Calculated properties

- Fm3̄m Al0.75Sc0.25N with oxygen on 12.5% of its anion sites and charge-compensating vacancies on 4.17% of its cation sites, unstressed, disorder represented by a single Al34Sc12N42O6 quasirandom cell: PBEsol (remark: not checked against measurements) lattice constant a 4.167 Å
- w-Zn0.67Mg0.33O with 4.17% Y and 2.08% compensating vacancies on the cation sublattice, unstressed, disorder represented by a single Zn29Mg16Y2O48 quasirandom cell: LDA (remark: not checked against measurements) lattice constant a 3.249 Å, lattice constant c 5.042 Å
- wurtzite GaN with Sc on 16.7% of the cation sites, (0001) film at -3% biaxial strain, one quasi-random Ga40Sc8N48 cell: r²SCAN+rVV10 (remark: not checked against measurements) lattice constant a 3.138 Å, lattice constant c 5.309 Å
- substoichiometric polar Pca2_1 Hf0.75Zr0.25O2 with uncompensated oxygen vacancies occupying 6.25% of the O sublattice, unstressed, disorder represented by a single Hf24Zr8O60 quasirandom cell: HSE06 (remark: not checked against measurements) lattice constant a 5.241 Å, lattice constant b 5.038 Å, lattice constant c 5.041 Å
- zinc blende GaN with Lu on 33.3% of the cation sites, stress-free, one quasi-random Ga32Lu16N48 cell: r2SCAN (remark: not checked against measurements) lattice constant a 4.701 Å
- Ca2MgPt2 (Immm): PBEsol lattice constant a 4.2991 Å, lattice constant b 5.7719 Å, lattice constant c 8.6694 Å
- lutetium-doped GaN, hexagonal BN-like polymorph with planarity enforced, 25% cation-site doping, unstressed, disorder represented by a single Ga36Lu12N48 quasirandom cell: LDA (remark: not checked against measurements) lattice constant a 3.430 Å, lattice constant c 4.625 Å
- lanthanum-doped Al0.75Sc0.25N, hexagonal BN-like polymorph with planarity enforced, 16.7% cation-site doping, in-plane cell vectors of the wurtzite phase's (0001) plane scaled by +2% biaxial strain, one special quasi-random Al28Sc12La8N48 cell: r²SCAN+rVV10 (remark: not checked against measurements) lattice constant a 3.431 Å, lattice constant c 4.749 Å
- substoichiometric polar Pca2_1 HfO2 with uncompensated oxygen vacancies occupying 1.56% of the O sublattice, (001) epilayer, biaxial strain ε∥ = +2%, cell contents Hf32O63: r²SCAN+rVV10 (remark: not checked against measurements) lattice constant a 5.334 Å, lattice constant b 5.117 Å, lattice constant c 4.976 Å
- Mg/Sn co-doped rocksalt AlN with 4.17% Mg and 4.17% Sn on the cation sites, unstressed, disorder represented by a single Al44Mg2Sn2N48 quasirandom cell: LDA (remark: not checked against measurements) lattice constant a 4.051 Å
- wurtzite Ga0.75Sc0.25N with Y on 12.5% of the cation sites, stress-free, one quasi-random Ga30Sc12Y6N48 cell: HSE06 (remark: not checked against measurements) lattice constant a 3.366 Å, lattice constant c 5.201 Å
- layered hexagonal (held flat) Ga0.75Sc0.25N with compensating vacancies on 4.17% of the cation sites and compensating vacancies on 4.17% of the N sites, unstressed, disorder represented by a single Ga34Sc12N46 quasirandom cell: LDA lattice constant a 3.380 Å, lattice constant c 4.494 Å
- orthorhombic zirconium digermanide (Cmcm), unit cell chosen so that c < a < b: r2SCAN lattice constant a 3.811 Å, lattice constant b 15.235 Å, lattice constant c 3.773 Å; vs expt.: a = 3.789, b = 14.975, c = 3.761 Å (cell quoted from the structure determination in Acta Cryst. 10, on the paper's own axes)
- RuSn2 (I4/mcm): r2SCAN lattice constant a 6.382 Å, lattice constant c 5.767 Å; vs expt.: a = 6.389, c = 5.693 Å (diffraction)
- wurtzite ZnO with Mn on 8.33% of the cation sites, stress-free, one quasi-random Zn44Mn4O48 cell: PBEsol (remark: not checked against measurements) lattice constant a 3.237 Å, lattice constant c 5.229 Å
- zinc blende phase of Ga0.75Sc0.25N with 2.08% of the cations and 2.08% of the N atoms removed to form compensating vacancies, unstressed, disorder represented by a single Ga35Sc12N47 quasirandom cell: LDA lattice constant a 4.559 Å
- a random fcc Cu0.75Ni0.25 alloy: r2SCAN (remark: this method probably overstates the magnetism) lattice constant a 3.544 Å, mean Cu-Cu bond length 2.512 Å, mean Cu-Ni bond length 2.501 Å, mean Ni-Ni bond length 2.480 Å
- perovskite phase of SrTiO3, (001) film at +2% biaxial strain, space group Ima2, pseudocubic axes a ≤ b: PBEsol (remark: not checked against measurements) lattice constant a 3.971 Å, lattice constant b 3.971 Å, lattice constant c 3.831 Å, volume per formula unit 60.40 Å³, mean bond angle at the anions that join octahedra 167.8 degrees
- boron-doped AlN, hexagonal BN-like polymorph with planarity enforced, 16.7% cation-site doping, in-plane cell vectors of the wurtzite phase's (0001) plane scaled by +3% biaxial strain, one special quasi-random Al40B8N48 cell: r²SCAN+rVV10 (remark: not checked against measurements) lattice constant a 3.109 Å, lattice constant c 4.538 Å
- anatase TiO2 supercell of 8 formula units with 2 Ta substituting for Ti and 2 N for O, minimum-energy configuration among those examined, symmetry P2221, at zero applied stress, ideal anatase axes ordered a ≤ b: PBEsol (remark: not checked against measurements) lattice constant a 3.813 Å, lattice constant b 3.813 Å, lattice constant c 9.706 Å, volume per formula unit 35.28 Å³, largest deviation of a cell angle from 90° 0.1 degrees
- polar orthorhombic (Pca21) Hf0.5Zr0.5O2 with Ce on 25% of the cation sites, stress-free, one quasi-random Hf12Zr12Ce8O64 cell: HSE06 (remark: not checked against measurements; the polar phase is strongly distorted) lattice constant a 5.325 Å, lattice constant b 5.152 Å, lattice constant c 5.176 Å
- halite-type ZnO with magnesium replacing 8.33% of the host cations, unstressed, disorder represented by a single Zn44Mg4O48 quasirandom cell: r2SCAN (remark: not checked against measurements) lattice constant a 4.262 Å
- calcium- and hafnium-codoped wurtzite Al0.75Sc0.25N, with 2.08% and 2.08% of cation sites occupied, respectively, unstressed, disorder represented by a single Al34Sc12HfCaN48 quasirandom cell: r²SCAN+rVV10 (remark: not checked against measurements) lattice constant a 3.243 Å, lattice constant c 5.020 Å
- rutile TiO2 with 2 Ti replaced by In and 1 oxygen vacancy in a supercell of 8 formula units, most stable arrangement identified, unstressed, Imm2 (No. 44), ideal rutile frame with a ≤ b: LDA (remark: not checked against measurements) lattice constant a 4.639 Å, lattice constant b 4.639 Å, lattice constant c 3.053 Å, volume per formula unit 32.78 Å³, largest deviation of a cell angle from 90° 3.7 degrees